According to DFT-HSE06, BiCuSCl₂ in No. 63 has a theoretical direct gap E_g^dir of 1.69 eV. Measurements on it find a band gap of 1.44 eV (polycrystal, optical transmission).